Relaxed structures from a DFT study of interstitial Ti in GeTe (R3m)

They can include metastable forms and reference structures, such as a clean host or a free molecule. Learned potentials proposed many of the starting structures, and made any amorphous part.

A periodic cell (Ge25Te25Ti, charge +1, atomic moments summing to 0.8 μB), relaxed in r2SCAN+rVV10 with forces of up to 0.14 eV/Å left:
51
Lattice="0 0 -10.8076 10.4285 6.0209 -3.6025 0 -12.0418 -3.6025" pbc="T T T"
Te 10.424 -3.598 -16.517
Ge 6.184 -8.467 -14.498
Ge 8.264 -4.816 -14.475
Ti 8.38 0.017 -14.055
Te 4.149 -9.625 -12.953
Te 4.206 -2.383 -12.952
Te 8.335 4.804 -12.972
Te 2.051 -6.027 -12.897
Te 6.25 -6.003 -12.934
Te 8.271 -2.496 -12.786
Te 6.146 1.19 -12.787
Ge 0.212 -7.285 -11.104
Ge 6.224 -3.61 -10.955
Ge 4.16 -0.031 -10.953
Ge 4.09 -7.239 -10.927
Ge 10.36 -3.662 -10.896
Ge 2.087 -3.612 -10.913
Ge 8.24 -0.059 -10.851
Ge 10.402 3.602 -10.911
Te 2.068 -8.427 -9.38
Te 8.338 -4.835 -9.353
Te 0 -12.019 -9.304
Te 4.15 -4.812 -9.284
Te 2.081 -1.216 -9.293
Te 6.203 -1.235 -9.269
Te 10.408 -1.206 -9.326
Te 8.337 2.396 -9.331
Te 0.138 -4.736 -9.234
Ge 4.087 -2.463 -7.404
Ge 6.141 -6.084 -7.312
Ge 2.072 -6.038 -7.316
Ge 8.271 -2.489 -7.348
Ge 1.973 1.129 -7.322
Ge 6.13 1.175 -7.335
Ge 8.269 4.767 -7.298
Te 8.318 -0.008 -5.945
Te 4.19 -7.231 -5.695
Te 2.08 -3.617 -5.705
Te 6.218 -3.618 -5.678
Te 4.143 -0.023 -5.675
Te 6.259 3.608 -5.706
Te 10.405 3.588 -5.697
Ge 6.06 -1.318 -3.868
Ge 8.395 2.62 -3.899
Ge 0.045 -4.802 -3.85
Ge 4.174 -4.839 -3.752
Ge 2.008 -8.465 -3.695
Ge 2.059 -1.199 -3.744
Ge 4.134 2.34 -3.666
Ge 10.383 5.947 -3.721
Te 2.091 1.192 -2.126

A periodic cell (Ge25Te25Ti, charge +1, atomic moments summing to 0.8 μB), relaxed in r2SCAN+rVV10:
51
Lattice="0 0 -10.8076 10.4285 6.0209 -3.6025 0 -12.0418 -3.6025" pbc="T T T"
Ge 10.325 -1.275 -14.587
Ge 8.348 -4.933 -14.493
Te 0.123 -9.597 -12.818
Te 2.207 -6.024 -12.849
Te 6.397 -6.003 -12.803
Te 4.277 -2.38 -12.819
Te 8.472 -2.349 -12.792
Te 6.377 1.237 -12.823
Te 8.456 4.851 -12.752
Ge 2.177 -10.595 -11.13
Ge 4.248 0 -11.136
Ge 8.37 -0.012 -11.079
Ge 10.304 3.503 -11.089
Ge 6.279 3.569 -11.069
Ge 4.129 -7.332 -11.017
Ge 2.079 -3.67 -11.024
Ge 6.218 -3.698 -10.98
Ge 10.375 -3.647 -10.913
Te 2.189 -1.178 -9.492
Te 2.208 -8.421 -9.286
Te 0.108 -4.791 -9.15
Te 4.299 -4.78 -9.217
Te 8.433 -4.767 -9.249
Te 6.335 -1.169 -9.179
Te 4.274 2.405 -9.188
Te 8.518 2.476 -9.236
Te 0.006 -11.994 -9.07
Ge 4.469 -2.512 -7.53
Ge 6.176 -6.141 -7.386
Ge 8.262 -2.46 -7.408
Ge 6.251 1.157 -7.397
Ge 10.423 1.206 -7.41
Ge 8.379 4.757 -7.411
Ge 2.011 -6.027 -7.296
Ti 2.205 -1.18 -6.806
Te 6.354 -3.569 -5.681
Te 0.109 -7.166 -5.596
Te 4.313 -7.203 -5.591
Te 8.446 0.031 -5.56
Te 6.367 3.641 -5.567
Te 2.158 -3.694 -5.465
Te 4.402 0.093 -5.54
Ge 8.287 2.34 -3.874
Ge 2.031 -8.491 -3.778
Ge 6.287 -1.263 -3.813
Ge 4.166 2.398 -3.801
Ge 10.395 5.977 -3.791
Ge 4.143 -4.907 -3.713
Ge 2.016 -1.297 -3.662
Te 0.067 -2.406 -1.956
Te 2.201 1.222 -2.023

A periodic cell (Ge25Te25Ti, charge +3, atomic moments summing to 0.8 μB), relaxed in r2SCAN+rVV10 with forces of up to 0.11 eV/Å left:
51
Lattice="0 0 -10.8076 10.4285 6.0209 -3.6025 0 -12.0418 -3.6025" pbc="T T T"
Ge 8.353 -4.812 -14.474
Ge 10.417 -1.218 -14.498
Ti 4.245 -7.151 -14.033
Te 0.037 -9.627 -12.986
Te 4.178 -2.417 -13.005
Te 10.421 1.21 -12.967
Te 6.406 -5.946 -12.863
Te 8.341 -2.401 -12.925
Te 6.265 1.22 -12.934
Te 8.338 4.803 -12.906
Te 1.984 -6.012 -12.841
Ge 6.532 3.515 -11.106
Ge 2.048 -3.648 -10.871
Ge 6.243 -3.617 -10.869
Ge 10.37 -3.646 -10.923
Ge 8.278 -0.059 -10.886
Ge 4.156 0.003 -10.874
Ge 10.371 3.644 -10.91
Ge 4.113 -7.266 -10.792
Te 8.352 2.417 -9.393
Te 2.074 -8.443 -9.321
Te 6.253 -8.425 -9.34
Te 4.169 -4.83 -9.336
Te 8.348 -4.814 -9.338
Te 2.12 -1.203 -9.341
Te 6.262 -1.191 -9.317
Te 10.414 -1.219 -9.323
Te 4.137 2.323 -9.26
Ge 6.292 -6.009 -7.375
Ge 2.011 -6.003 -7.342
Ge 4.145 -2.427 -7.29
Ge 8.398 -2.326 -7.348
Ge 2.08 1.175 -7.298
Ge 6.226 1.171 -7.266
Ge 8.33 4.784 -7.268
Te 4.169 -7.234 -5.957
Te 4.186 -0.013 -5.764
Te 2.118 -3.621 -5.728
Te 6.247 -3.614 -5.699
Te 0.009 -0.001 -5.735
Te 8.364 0.019 -5.744
Ge 4.23 -4.523 -3.94
Ge 1.917 -8.563 -3.802
Ge 0.003 -4.845 -3.664
Ge 2.005 -1.251 -3.687
Ge 6.254 -1.272 -3.698
Ge 4.155 2.302 -3.721
Ge 8.313 2.369 -3.687
Te 0.018 -2.417 -2.12
Te 2.071 1.196 -2.116
Ge 0.088 -0.035 -0.111

A periodic cell (Ge25Te25Ti, charge +4), relaxed in HSE06 with forces of up to 0.18 eV/Å left:
51
Lattice="0 0 -10.8076 10.4285 6.0209 -3.6025 0 -12.0418 -3.6025" pbc="T T T"
Ge 8.28 -4.822 -14.432
Ge 10.392 -1.245 -14.432
Te 0.001 -9.618 -12.985
Te 2.075 -6.035 -12.986
Te 4.175 -2.412 -12.976
Te 6.281 1.211 -13.009
Te 10.419 1.207 -12.993
Te 6.238 -6.038 -12.944
Te 8.346 -2.408 -12.919
Te 8.296 4.781 -12.797
Ge 4.084 -7.192 -10.898
Ge 6.164 -3.653 -10.905
Ge 2.009 -3.614 -10.91
Ge 8.314 -0.099 -10.878
Ge 4.156 -0.034 -10.841
Ge 10.399 3.545 -10.83
Ge 6.199 3.569 -10.82
Te 2.072 -8.418 -9.35
Te 8.339 -4.76 -9.4
Te 2.105 -1.225 -9.383
Te 6.251 -1.222 -9.382
Te 4.204 -4.842 -9.338
Te 4.131 2.377 -9.317
Te 8.326 2.385 -9.342
Te 10.425 6.009 -9.334
Ge 8.41 4.845 -7.658
Ge 0.038 -9.638 -7.308
Ge 6.053 -5.927 -7.272
Ge 8.316 -2.493 -7.307
Ge 6.251 1.099 -7.296
Ge 10.359 1.13 -7.303
Ge 2.144 1.229 -7.267
Ge 2.063 -6.042 -7.231
Ge 4.128 -2.436 -7.228
Te 0.007 -7.233 -5.773
Te 4.196 -7.223 -5.804
Te 6.265 -3.638 -5.788
Te 4.182 -0.032 -5.75
Te 6.183 3.56 -5.776
Te 2.096 -3.622 -5.717
Te 8.349 0.026 -5.736
Ti 8.35 4.811 -4.569
Ge 4.263 2.45 -3.753
Ge 4.079 -4.808 -3.674
Ge 2.11 -1.186 -3.707
Ge 8.331 2.168 -3.672
Ge 2.055 -8.444 -3.638
Ge 6.237 -1.229 -3.63
Te 0.056 -2.454 -2.194
Te 2.011 1.15 -2.112
Ge 0.248 0.136 -0.089

A periodic cell (Ge25Te25Ti, charge +3, net moment 1 μB), relaxed in HSE06:
51
Lattice="0 0 -10.8076 10.4285 6.0209 -3.6025 0 -12.0418 -3.6025" pbc="T T T"
Te 10.411 -3.621 -16.596
Ge 8.271 -4.853 -14.435
Ge 10.389 -1.241 -14.446
Ge 8.328 2.188 -14.428
Te 2.072 -6.041 -12.972
Te 4.159 -2.411 -12.978
Te 6.271 1.204 -13.013
Te 10.426 1.189 -12.981
Te 6.228 -6.048 -12.936
Te 8.338 -2.401 -12.922
Te 8.285 4.773 -12.679
Ge 4.084 -7.192 -10.881
Ge 2.028 -3.625 -10.923
Ge 6.156 -3.628 -10.902
Ge 8.319 -0.107 -10.875
Ge 6.248 3.596 -10.875
Ge 4.134 -0.031 -10.807
Ge 10.369 3.552 -10.831
Te 8.327 -4.726 -9.451
Te 2.072 -8.424 -9.366
Te 2.079 -1.23 -9.391
Te 6.241 -1.222 -9.368
Te 10.427 -1.229 -9.375
Te 4.189 -4.831 -9.326
Te 4.113 2.366 -9.271
Te 8.313 2.381 -9.333
Te 10.415 6.003 -9.348
Ge 8.473 4.881 -7.7
Ge 0.029 -9.654 -7.296
Ge 8.311 -2.47 -7.321
Ge 6.25 1.097 -7.279
Ge 10.373 1.109 -7.301
Ge 2.236 1.281 -7.334
Ge 2.057 -6.026 -7.235
Ge 6.066 -5.938 -7.222
Ge 4.128 -2.442 -7.239
Te 4.186 -7.228 -5.807
Te 6.252 -3.622 -5.775
Te 4.176 -0.029 -5.764
Te 6.143 3.538 -5.762
Te 2.098 -3.634 -5.715
Te 8.346 0.007 -5.725
Ti 8.36 4.818 -4.57
Ge 4.348 2.498 -3.838
Ge 4.077 -4.799 -3.671
Ge 2.093 -1.184 -3.694
Ge 2.048 -8.463 -3.603
Ge 6.246 -1.241 -3.634
Te 0.081 -2.48 -2.246
Te 1.989 1.139 -2.072
Ge 0.26 0.139 -0.15

A periodic cell (Ge25Te25Ti, charge +1, net moment 1 μB), relaxed in HSE06:
51
Lattice="0 0 -10.8076 10.4285 6.0209 -3.6025 0 -12.0418 -3.6025" pbc="T T T"
Te 8.312 -7.235 -16.279
Ge 6.243 -8.43 -14.517
Ge 8.322 -4.857 -14.479
Ge 10.406 -1.22 -14.454
Te 0.016 -9.619 -12.984
Te 2.108 -6.019 -12.989
Te 4.2 -2.376 -12.973
Te 6.284 1.23 -12.963
Te 4.139 -9.64 -12.885
Te 6.278 -6.027 -12.931
Te 8.38 -2.367 -12.926
Ge 8.466 -7.144 -11.095
Ge 2.156 -10.788 -10.934
Ge 4.128 -7.216 -10.911
Ge 2.03 -3.587 -10.926
Ge 6.211 -3.608 -10.91
Ge 4.151 0.011 -10.87
Ge 8.321 -0.015 -10.878
Ge 10.376 3.625 -10.877
Te 2.095 -8.413 -9.356
Te 0.01 -4.783 -9.39
Te 8.384 -4.658 -9.394
Te 2.095 -1.183 -9.384
Te 6.268 -1.175 -9.386
Te 0.008 -12.031 -9.314
Te 6.1 -8.508 -9.323
Te 4.239 -4.815 -9.323
Te 8.342 2.445 -9.328
Ti 8.323 -7.229 -8.207
Ge 0.071 -9.621 -7.333
Ge 4.214 -9.602 -7.347
Ge 6.061 -5.919 -7.282
Ge 8.333 -2.463 -7.322
Ge 4.139 -2.412 -7.252
Ge 6.236 1.177 -7.307
Ge 10.404 1.175 -7.307
Ge 2.079 -6.011 -7.232
Te 0.034 -7.203 -5.77
Te 4.198 -7.203 -5.759
Te 6.285 -3.605 -5.786
Te 4.181 0.012 -5.757
Te 2.028 -10.866 -5.682
Te 2.131 -3.585 -5.722
Te 8.374 0.067 -5.721
Ge 0.176 -11.928 -3.731
Ge 2.076 -8.443 -3.67
Ge 4.138 -4.814 -3.673
Ge 2.128 -1.139 -3.732
Ge 8.325 2.199 -3.682
Ge 6.254 -1.201 -3.631
Te 0.152 -2.436 -2.189

A periodic cell (Ge25Te25Ti, net moment 2 μB), relaxed in HSE06:
51
Lattice="0 0 -10.8076 10.4285 6.0209 -3.6025 0 -12.0418 -3.6025" pbc="T T T"
Ge 8.353 -4.892 -14.492
Ge 10.405 -1.228 -14.442
Te 0.007 -9.654 -12.951
Te 2.11 -6.027 -12.973
Te 4.202 -2.395 -12.956
Te 6.286 -6.039 -12.914
Te 8.382 -2.385 -12.918
Te 6.269 1.209 -12.942
Te 8.324 4.803 -12.681
Ge 4.149 -7.246 -10.909
Ge 2.032 -3.589 -10.916
Ge 6.214 -3.615 -10.888
Ge 8.318 -0.015 -10.859
Ge 6.282 3.623 -10.925
Ge 10.375 3.65 -10.888
Ge 4.137 0.001 -10.848
Te 2.096 -8.429 -9.362
Te 0.003 -4.791 -9.385
Te 8.376 -4.639 -9.367
Te 6.265 -1.184 -9.37
Te 4.244 -4.833 -9.306
Te 2.076 -1.193 -9.349
Te 4.131 2.379 -9.271
Te 8.343 2.438 -9.312
Te 10.415 6.01 -9.279
Ge 8.402 4.842 -7.476
Ge 0.061 -9.636 -7.303
Ge 6.05 -5.956 -7.268
Ge 8.34 -2.475 -7.313
Ge 2.116 1.215 -7.317
Ge 6.236 1.187 -7.305
Ge 10.408 1.16 -7.287
Ge 2.076 -6.019 -7.215
Ge 4.145 -2.425 -7.237
Te 0.031 -7.211 -5.751
Te 6.284 -3.63 -5.782
Te 4.183 0.006 -5.759
Te 4.18 -7.223 -5.733
Te 2.129 -3.597 -5.712
Te 8.367 0.068 -5.704
Te 6.032 3.475 -5.674
Ti 8.301 4.786 -4.709
Ge 4.197 2.417 -3.768
Ge 4.152 -4.843 -3.654
Ge 2.121 -1.157 -3.702
Ge 8.304 2.188 -3.669
Ge 2.077 -8.47 -3.64
Ge 6.261 -1.223 -3.612
Te 0.175 -2.475 -2.166
Te 2.025 1.167 -2.048
Ge 0.186 0.101 -0.144

A periodic cell (Ge25Te25Ti, charge -1, net moment 1 μB), relaxed in HSE06:
51
Lattice="0 0 -10.8076 10.4285 6.0209 -3.6025 0 -12.0418 -3.6025" pbc="T T T"
Ge 8.324 -4.84 -14.559
Ge 10.37 -1.252 -14.474
Te 2.158 -5.997 -12.874
Te 6.282 -6.006 -12.89
Te 4.213 -2.393 -12.903
Te 8.409 -2.423 -12.891
Te 6.285 1.222 -12.876
Te 8.384 4.837 -12.873
Te 0.027 -9.634 -12.848
Ge 1.862 -10.965 -11.091
Ge 4.256 -7.075 -11.108
Ge 6.322 3.648 -11.014
Ge 10.401 3.599 -10.956
Ge 2.01 -3.712 -10.932
Ge 6.225 -3.658 -10.866
Ge 4.092 -0.03 -10.949
Ge 8.302 0.004 -10.886
Te 4.219 2.436 -9.476
Te 0.074 -4.802 -9.265
Te 4.213 -4.821 -9.326
Te 6.316 -1.158 -9.272
Te 8.37 2.42 -9.285
Te 8.368 -4.815 -9.242
Te 2.097 -1.18 -9.247
Te 1.981 -8.39 -9.115
Ge 6.431 1.2 -7.505
Ge 0.018 -9.641 -7.365
Ge 2.025 -6.045 -7.272
Ge 6.249 -6.025 -7.31
Ge 4.106 -2.438 -7.265
Ge 8.222 -2.431 -7.333
Ge 10.38 1.192 -7.269
Ge 8.37 4.826 -7.264
Ti 4.185 2.415 -6.663
Te 0.033 -7.197 -5.696
Te 4.2 -7.214 -5.668
Te 6.308 -3.556 -5.665
Te 2.105 -3.545 -5.684
Te 0.062 0.034 -5.711
Te 8.362 0.03 -5.729
Te 6.436 3.713 -5.574
Te 4.152 -0.111 -5.514
Ge 2.094 -1.192 -3.756
Ge 10.37 5.987 -3.766
Ge 2.022 -8.485 -3.748
Ge 4.158 -4.853 -3.676
Ge 6.205 -1.245 -3.677
Ge 8.334 2.395 -3.706
Ge 4.083 2.355 -3.635
Te 0.018 -2.389 -2.034
Te 2.074 1.196 -2

A periodic cell (Ge25Te25Ti, charge -2, net moment 2 μB), relaxed in HSE06:
51
Lattice="0 0 -10.8076 10.4285 6.0209 -3.6025 0 -12.0418 -3.6025" pbc="T T T"
Ge 8.336 -4.782 -14.609
Te 2.14 -6.017 -12.853
Te 6.249 -6.016 -12.851
Te 4.167 -2.42 -12.86
Te 8.365 4.829 -12.866
Te 0.01 -9.647 -12.819
Te 8.362 -2.433 -12.836
Te 6.237 1.196 -12.846
Ge 4.235 -7.006 -11.107
Ge 2.054 -3.695 -10.987
Ge 6.269 -3.609 -10.963
Ge 4.146 0.012 -10.998
Ge 6.286 3.629 -10.995
Ge 0.032 -7.235 -10.881
Ge 8.39 0.018 -10.92
Te 4.189 2.415 -9.439
Te 4.155 -4.86 -9.291
Te 10.42 -1.204 -9.254
Te 0.049 -4.799 -9.23
Te 8.32 -4.822 -9.201
Te 2.081 -1.193 -9.216
Te 6.288 -1.161 -9.25
Te 8.341 2.394 -9.249
Te 1.917 -8.377 -9.116
Ge 1.833 1.055 -7.48
Ge 6.48 1.145 -7.505
Ge 0.004 -9.633 -7.391
Ge 6.274 -6.027 -7.364
Ge 0.028 -2.435 -7.401
Ge 8.255 -2.398 -7.383
Ge 2.052 -6.017 -7.334
Ge 4.182 -2.378 -7.279
Ge 8.359 4.824 -7.267
Ti 4.168 2.404 -6.593
Te 0.024 0.015 -5.672
Te 8.299 0.008 -5.689
Te 4.154 -7.24 -5.642
Te 2.078 -3.588 -5.63
Te 6.297 -3.585 -5.627
Te 10.411 3.591 -5.6
Te 6.437 3.711 -5.56
Te 4.137 -0.175 -5.513
Ge 2.087 -8.46 -3.793
Ge 0.009 -4.81 -3.76
Ge 2.087 -1.201 -3.789
Ge 8.349 2.424 -3.76
Ge 10.399 6.001 -3.763
Ge 4.215 -4.794 -3.714
Ge 6.248 -1.238 -3.731
Ge 4.148 2.393 -3.593
Te 2.084 1.204 -2.03

A periodic cell (Ge25Te25Ti, charge +2), relaxed in HSE06:
51
Lattice="0 0 -10.8076 10.4285 6.0209 -3.6025 0 -12.0418 -3.6025" pbc="T T T"
Te 8.327 -7.226 -16.341
Ge 6.231 -8.438 -14.507
Ge 10.412 -1.226 -14.463
Ge 8.323 -4.825 -14.445
Te 0.006 -9.611 -12.986
Te 2.099 -6.025 -12.988
Te 4.197 -2.385 -12.978
Te 6.277 1.225 -12.962
Te 4.145 -9.637 -12.912
Te 6.267 -6.029 -12.93
Te 8.374 -2.38 -12.934
Ge 8.502 -7.122 -11.067
Ge 2.177 -10.775 -10.936
Ge 4.117 -7.181 -10.921
Ge 2.03 -3.598 -10.908
Ge 6.203 -3.619 -10.91
Ge 4.151 0.004 -10.862
Ge 8.323 -0.008 -10.866
Ge 10.401 3.61 -10.843
Te 2.094 -8.411 -9.366
Te 0.001 -4.793 -9.394
Te 8.39 -4.688 -9.389
Te 2.095 -1.198 -9.384
Te 6.259 -1.179 -9.385
Te 0.025 -12.022 -9.338
Te 6.126 -8.493 -9.32
Te 4.228 -4.813 -9.336
Te 8.335 2.433 -9.327
Ti 8.31 -7.235 -8.18
Ge 0.073 -9.613 -7.337
Ge 4.245 -9.585 -7.341
Ge 6.059 -5.932 -7.268
Ge 8.324 -2.456 -7.301
Ge 4.138 -2.403 -7.26
Ge 6.261 1.151 -7.317
Ge 10.391 1.175 -7.308
Ge 2.073 -6.008 -7.227
Te 0.024 -7.202 -5.775
Te 4.193 -7.208 -5.758
Te 6.271 -3.611 -5.788
Te 4.182 0.009 -5.766
Te 2.022 -10.868 -5.706
Te 2.118 -3.584 -5.729
Te 8.372 0.059 -5.734
Ge 0.195 -11.918 -3.748
Ge 2.07 -8.437 -3.662
Ge 4.143 -4.816 -3.661
Ge 2.133 -1.139 -3.735
Ge 8.313 2.205 -3.666
Ge 6.255 -1.209 -3.628
Te 0.127 -2.419 -2.181

A periodic cell (Ge25Te25Ti, charge +2, net moment 2 μB), relaxed in HSE06:
51
Lattice="0 0 -10.8076 10.4285 6.0209 -3.6025 0 -12.0418 -3.6025" pbc="T T T"
Te 10.422 -3.598 -16.599
Te 8.286 -7.249 -16.241
Ge 6.296 -8.399 -14.513
Ge 8.273 -4.856 -14.452
Ge 10.396 -1.209 -14.445
Ge 8.347 2.227 -14.419
Te 2.091 -6.015 -12.98
Te 4.177 -2.38 -12.982
Te 6.287 1.225 -12.994
Te 4.127 -9.65 -12.859
Te 6.247 -6.022 -12.939
Te 10.421 -6.017 -12.938
Te 8.359 -2.371 -12.922
Ge 8.512 -7.119 -11.282
Ge 2.264 -10.726 -10.96
Ge 4.113 -7.196 -10.858
Ge 2.056 -3.597 -10.933
Ge 6.183 -3.59 -10.91
Ge 8.334 -0.071 -10.887
Ge 10.352 3.583 -10.85
Ge 4.144 0 -10.812
Te 8.347 -4.674 -9.47
Te 2.084 -8.402 -9.365
Te 0.018 -4.798 -9.373
Te 2.087 -1.204 -9.395
Te 6.259 -1.191 -9.378
Te 6.12 -8.499 -9.338
Te 4.209 -4.803 -9.325
Te 8.33 2.413 -9.337
Ti 8.379 -7.195 -8.203
Ge 4.318 -9.542 -7.4
Ge 0.047 -9.626 -7.3
Ge 8.335 -2.43 -7.33
Ge 10.405 1.14 -7.308
Ge 6.246 1.151 -7.256
Ge 2.083 -5.993 -7.237
Ge 6.094 -5.912 -7.214
Ge 4.145 -2.423 -7.241
Te 0.019 -7.223 -5.778
Te 4.197 -7.197 -5.79
Te 6.275 -3.593 -5.77
Te 4.186 -0.003 -5.763
Te 2.004 -10.876 -5.67
Te 2.119 -3.603 -5.717
Te 8.366 0.038 -5.723
Ge 0.238 -11.896 -3.744
Ge 4.098 -4.777 -3.682
Ge 2.11 -1.156 -3.697
Ge 2.064 -8.441 -3.607
Ge 6.273 -1.207 -3.635
Te 0.119 -2.463 -2.264

A periodic cell (Ge25Te25Ti, charge +1, net moment 3 μB), relaxed in HSE06:
51
Lattice="0 0 -10.8076 10.4285 6.0209 -3.6025 0 -12.0418 -3.6025" pbc="T T T"
Te 8.33 -7.223 -16.304
Ge 6.286 -8.403 -14.511
Ge 8.332 -4.865 -14.479
Ge 10.402 -1.205 -14.452
Ge 8.319 2.215 -14.452
Te 0.005 -9.622 -12.968
Te 2.103 -6.011 -12.983
Te 4.197 -2.382 -12.973
Te 6.281 1.219 -12.966
Te 4.145 -9.642 -12.9
Te 6.278 -6.018 -12.933
Te 8.376 -2.372 -12.932
Ge 8.426 -7.169 -11.155
Ge 2.146 -10.795 -10.914
Ge 4.123 -7.213 -10.898
Ge 2.043 -3.589 -10.926
Ge 6.201 -3.596 -10.904
Ge 8.327 -0.033 -10.873
Ge 10.375 3.639 -10.876
Ge 4.141 0.01 -10.837
Te 2.091 -8.404 -9.377
Te 0.01 -4.784 -9.386
Te 8.367 -4.623 -9.413
Te 2.092 -1.192 -9.365
Te 6.265 -1.179 -9.38
Te 0.006 -12.029 -9.313
Te 6.063 -8.535 -9.327
Te 4.23 -4.816 -9.323
Te 8.347 2.438 -9.332
Ti 8.333 -7.222 -8.342
Ge 4.252 -9.579 -7.377
Ge 0.05 -9.612 -7.298
Ge 8.333 -2.444 -7.323
Ge 6.238 1.167 -7.296
Ge 10.406 1.16 -7.302
Ge 2.075 -5.998 -7.234
Ge 6.069 -5.934 -7.247
Ge 4.151 -2.419 -7.245
Te 0.03 -7.203 -5.765
Te 4.186 -7.199 -5.762
Te 6.282 -3.609 -5.782
Te 4.189 0.006 -5.775
Te 2.034 -10.857 -5.676
Te 2.127 -3.59 -5.725
Te 8.365 0.065 -5.721
Ge 0.217 -11.91 -3.726
Ge 4.129 -4.805 -3.668
Ge 2.121 -1.158 -3.696
Ge 2.074 -8.449 -3.631
Ge 6.266 -1.212 -3.631
Te 0.172 -2.472 -2.209

A periodic cell (Ge25Te25Ti, charge +4), relaxed in DD-RSH-CAM with forces of up to 0.15 eV/Å left:
51
Lattice="0 0 -10.8076 10.4285 6.0209 -3.6025 0 -12.0418 -3.6025" pbc="T T T"
Te 10.423 -3.596 -16.566
Ge 8.278 -4.822 -14.448
Ge 10.393 -1.241 -14.444
Te 2.074 -6.033 -12.975
Te 4.173 -2.412 -12.964
Te 6.274 1.211 -12.988
Te 10.424 1.208 -12.973
Te 6.237 -6.04 -12.933
Te 8.347 -2.41 -12.906
Te 8.298 4.782 -12.779
Ge 4.085 -7.191 -10.915
Ge 6.163 -3.655 -10.922
Ge 2.008 -3.614 -10.92
Ge 8.313 -0.096 -10.894
Ge 4.149 -0.04 -10.851
Ge 10.398 3.543 -10.846
Ge 6.2 3.569 -10.84
Te 8.339 -4.751 -9.39
Te 2.103 -1.231 -9.361
Te 6.253 -1.224 -9.372
Te 2.075 -8.416 -9.336
Te 4.199 -4.838 -9.327
Te 4.133 2.379 -9.305
Te 8.324 2.385 -9.331
Ge 8.412 4.846 -7.658
Ge 0.039 -9.636 -7.326
Ge 6.053 -5.93 -7.279
Ge 8.315 -2.493 -7.318
Ge 6.253 1.099 -7.313
Ge 10.356 1.131 -7.32
Ge 2.144 1.229 -7.286
Ge 2.067 -6.045 -7.242
Ge 4.132 -2.437 -7.24
Te 0.006 -7.235 -5.761
Te 4.193 -7.229 -5.783
Te 6.268 -3.634 -5.769
Te 6.18 3.558 -5.768
Te 2.095 -3.62 -5.705
Te 0.004 -0.008 -5.722
Te 4.185 -0.03 -5.736
Te 8.349 0.019 -5.726
Ti 8.351 4.811 -4.575
Ge 4.264 2.451 -3.766
Ge 4.081 -4.81 -3.69
Ge 2.112 -1.186 -3.726
Ge 8.329 2.17 -3.68
Ge 2.047 -8.447 -3.648
Ge 6.237 -1.224 -3.64
Te 0.064 -2.459 -2.184
Te 2.023 1.157 -2.102
Ge 0.243 0.133 -0.099

A periodic cell (Ge25Te25Ti, charge +3, net moment 1 μB), relaxed in DD-RSH-CAM:
51
Lattice="0 0 -10.8076 10.4285 6.0209 -3.6025 0 -12.0418 -3.6025" pbc="T T T"
Te 10.411 -3.599 -16.569
Ge 10.391 -1.236 -14.459
Ge 8.317 2.179 -14.454
Ge 8.278 -4.833 -14.444
Te 2.076 -6.041 -12.971
Te 4.172 -2.414 -12.962
Te 6.267 1.201 -12.981
Te 10.424 1.198 -12.965
Te 6.232 -6.038 -12.924
Te 8.347 -2.393 -12.912
Te 8.322 4.795 -12.677
Ge 4.087 -7.191 -10.924
Ge 2.011 -3.628 -10.926
Ge 6.164 -3.641 -10.927
Ge 8.313 -0.08 -10.888
Ge 6.226 3.583 -10.881
Ge 4.138 -0.042 -10.844
Ge 10.389 3.548 -10.843
Te 8.34 -4.72 -9.427
Te 2.094 -1.24 -9.366
Te 6.249 -1.219 -9.367
Te 2.073 -8.423 -9.345
Te 4.196 -4.837 -9.321
Te 4.126 2.376 -9.286
Te 8.325 2.381 -9.32
Ge 8.438 4.861 -7.632
Ge 0.041 -9.635 -7.338
Ge 8.305 -2.484 -7.322
Ge 4.135 -2.442 -7.256
Ge 6.253 1.1 -7.32
Ge 10.369 1.122 -7.324
Ge 2.177 1.248 -7.32
Ge 2.054 -6.038 -7.248
Ge 6.054 -5.942 -7.246
Te 0.002 -7.235 -5.76
Te 4.18 -7.233 -5.778
Te 6.259 -3.624 -5.76
Te 6.147 3.542 -5.778
Te 2.107 -3.628 -5.71
Te 0.002 -0.01 -5.727
Te 4.179 -0.03 -5.746
Te 8.35 0.014 -5.72
Ti 8.344 4.808 -4.58
Ge 4.276 2.455 -3.789
Ge 4.093 -4.817 -3.684
Ge 2.116 -1.184 -3.738
Ge 2.039 -8.456 -3.641
Ge 6.234 -1.236 -3.647
Te 0.092 -2.471 -2.222
Te 2.017 1.152 -2.083
Ge 0.231 0.126 -0.107

A periodic cell (Ge25Te25Ti, charge +1, net moment 1 μB), relaxed in DD-RSH-CAM:
51
Lattice="0 0 -10.8076 10.4285 6.0209 -3.6025 0 -12.0418 -3.6025" pbc="T T T"
Te 8.314 -7.234 -16.264
Ge 6.241 -8.431 -14.53
Ge 8.32 -4.849 -14.492
Ge 10.408 -1.217 -14.467
Te 0.016 -9.614 -12.959
Te 2.107 -6.017 -12.977
Te 4.196 -2.377 -12.959
Te 4.141 -9.639 -12.875
Te 6.276 -6.025 -12.917
Te 8.382 -2.368 -12.912
Te 6.277 1.231 -12.942
Ge 8.459 -7.149 -11.115
Ge 2.159 -10.786 -10.947
Ge 4.126 -7.215 -10.935
Ge 2.029 -3.585 -10.936
Ge 6.209 -3.61 -10.928
Ge 4.149 0.008 -10.886
Ge 8.32 -0.014 -10.893
Ge 10.381 3.619 -10.89
Te 0.015 -4.786 -9.369
Te 8.387 -4.657 -9.389
Te 2.099 -1.186 -9.359
Te 6.268 -1.176 -9.374
Te 0.009 -12.031 -9.302
Te 6.096 -8.51 -9.319
Te 2.097 -8.41 -9.34
Te 4.231 -4.813 -9.314
Te 8.342 2.442 -9.314
Ti 8.326 -7.227 -8.202
Ge 0.075 -9.619 -7.356
Ge 4.209 -9.605 -7.36
Ge 6.056 -5.918 -7.288
Ge 8.334 -2.464 -7.332
Ge 4.143 -2.41 -7.265
Ge 6.237 1.174 -7.331
Ge 10.402 1.174 -7.325
Ge 2.082 -6.015 -7.244
Te 0.032 -7.206 -5.756
Te 6.285 -3.6 -5.765
Te 2.031 -10.864 -5.672
Te 4.196 -7.21 -5.738
Te 2.131 -3.583 -5.708
Te 4.184 0.013 -5.741
Te 8.372 0.059 -5.712
Ge 2.132 -1.136 -3.755
Ge 0.184 -11.924 -3.732
Ge 2.073 -8.443 -3.685
Ge 4.138 -4.816 -3.688
Ge 8.324 2.195 -3.688
Ge 6.252 -1.197 -3.643
Te 0.153 -2.434 -2.185
